Simulation summary

Si: silicon with 1 N and 1 H added, and 3 Si removed, in charge state −2, structure e98441
functional: DFT-r2SCAN
energy from the start: -0.84 eV

aluminum rhodium vanadium oxide (AlRh₂V₃O₁₂) (Cmcm)
functional: DFT (LDA)
net moment: 0.0 μB per atom

AlN: AlN with 1 O and 2 Si added, and 2 Al removed, in charge state −2, structure 33f1de
functional: PBEsol
energy from the start: -1.72 eV

cadmium(II) bromide (P3̄m1)
functional: r²SCAN+rVV10
density: 5.25 g/cm³
energy above competing phases: -110 meV/atom
cohesive energy: 2.48 eV/atom
measured: CdBr2 (R-3m): cohesive energy 156.4 kcal/mol (298 K); CdBr2 (hexagonal): density 5.192 g/cm³

YBiO2Cl2 (P4mm)
functional: DFT-HSE06
theoretical band gap: 3.9 eV

calcio-olivine (C2S)
functional: r²SCAN+U, at the ground state's structure
estimated depth of Eu²⁺'s 5d level below the conduction band: 0.83 eV

HF with added CF₃CO₂H (2000 Pa, 250 °C)
functional: PBE-D3
remark: the pressure is the additive's, beside 1,000 Pa of HF
helper's saddle energy on nitride: -0.64 eV
helper's share of the nitride's rate: 0.74
helper's saddle energy on oxide: 0.03 eV
log10 of the nitride's etch rate in nm/min: 0.03
log10 of the selectivity for nitride: 3.50

L10 PtZn (P4/mmm)
functional: DFT-PBE
theoretical band gap: 0.0 eV

CsCl-type LaIn (111)
functional: r²SCAN+rVV10
surface energy: 1.1 J/m²

calcium bismuth iodide (Ca₂BiI) (Fd3̄m)
functional: DFT-r2SCAN
density: 4.80 g/cm³
energy above competing phases: 22 meV/atom
cohesive energy: 3.29 eV/atom

GaN (cubic, dopant Mg, dopant density 10^19/cm³, growth temp. 750 °C, anion share 0.7)
functional: r²SCAN
Fermi level at 300 K: 0.0862 eV
acceptor level: 0.127 eV

Li-Hf-Cu compound Li₂HfCu (P4/nmm)
functional: DFT-r2SCAN
net moment: 0.0 μB per atom

Pt5Si2 (I4/mcm), (102) surface
functional: DFT-r2SCAN
surface energy: 1.6 J/m²

platinum gallium germanide (Pt₃Ga₂Ge₅) (I4/mmm)
functional: DFT-r2SCAN
volume: 17 Å³ per atom

Sc₂Ir₅GeB₂ (P4/mbm)
functional: a learned potential, on slabs that it relaxed and DFT didn't
mean surface energy of the equilibrium shape, from slabs that a learned potential relaxed and DFT didn't: 2.47 J/m²
share of the equilibrium shape on its main form of face, from slabs that a learned potential relaxed and DFT didn't: 47 %
flatness of the equilibrium shape, from slabs that a learned potential relaxed and DFT didn't: 1.1
elongation of the equilibrium shape, from slabs that a learned potential relaxed and DFT didn't: 1
sphericity of the equilibrium shape, from slabs that a learned potential relaxed and DFT didn't: 0.96

rubidium germanium iodide (Cc)
functional: r²SCAN+rVV10
volume: 41 Å³ per atom
measured: RbGeI3 (Pm-3m): volume 43.07 Å³/atom (diffraction)

neodymium yttrium titanium oxide (Nd₃YTi₄O₁₄) (R3̄m)
functional: DFT-r2SCAN
energy of formation: -3.6 eV per atom

erbium orthophosphate (I4₁/amd)
functional: DFT-r2SCAN
remark: 4f moments left out
net moment: 0.0 μB per atom

calcium platinum silicide (CaPtSi₃) (I4mm)
functional: DFT-r2SCAN
density: 6.03 g/cm³
energy above competing phases: 12 meV/atom
cohesive energy: 5.04 eV/atom
states at Fermi level: 0.27 per eV per atom

Tl2CaO4 (Fd-3m)
functional: DFT-HSE06
theoretical band gap: 2.0 eV

Cu₄TeI₂ (R3m), non-spin-polarized
functional: HSE06+D3
theoretical band gap: 1.4 eV

c-zirconium(IV) nitride (I4̄3d)
functional: r²SCAN+rVV10
volume: 11 Å³ per atom
measured: volume 10.94 Å³/atom (diffraction)

IrPS (010) (P2₁/c)
functional: DFT-r2SCAN
surface energy: 1.4 J/m²

Bi₂InS₄Cl (001) (C2/m)
functional: vdW-DF3-opt2
surface energy: 0.4 J/m²

tetragonal pentavanadium trisilicide
functional: DFT-r2SCAN
density: 5.48 g/cm³
energy above competing phases: -74 meV/atom
cohesive energy: 5.29 eV/atom
states at Fermi level: 0.58 per eV per atom
measured: density 5.3 g/cm³ (D8m)

lithium chlorosulfonate (C2/m)
functional: r²SCAN+rVV10
volume: 16 Å³ per atom

zirconium copper silicide (Zr₃Cu₄Si₄) (Immm), (121) surface plane
functional: DFT-r2SCAN
adsorption energy of whole CH4 in r2SCAN: -0.27 eV

potassium bismuth telluride (K₃Bi₄Te₈) (R3̄m)
functional: DFT-r2SCAN
energy of formation: -0.5 eV per atom

NdNiC2 (Amm2), (111) surface
functional: RPBE
adsorption energy of C by RPBE: 2.43 eV

SnGe₂O₆ (P4₂/mnm)
functional: r²SCAN+rVV10
volume: 10 Å³ per atom

Na2MoO4 (I-42d)
functional: DD-r²SCANH with spin-orbit coupling
theoretical band gap: 8.6 eV
measured: Na2MoO4 (Fd-3m): optical gap 4.57 eV (absorption edge from [F(R)hv]^2 plot, UV-Vis diffuse reflectance)

calcium magnesium copper phosphide (Ca₃Mg₅Cu₂P₆) (P3m1)
functional: DFT-HSE06
theoretical band gap: 1.0 eV